InGa2TeSe2 in P3m1, at 1 GPa
functional: MACE-MPA-0+D3(BJ) (machine-learned potential)
V/N: 27.1 Å3/atom

anticotunnite Li2O, +1.5% uniaxial strain along [001]
functional: r²SCAN
V/N: 7.6 Å3/atom
experimental value: unstrained Li2O (Fm-3m): volume 8.23 Å³/atom (diffraction)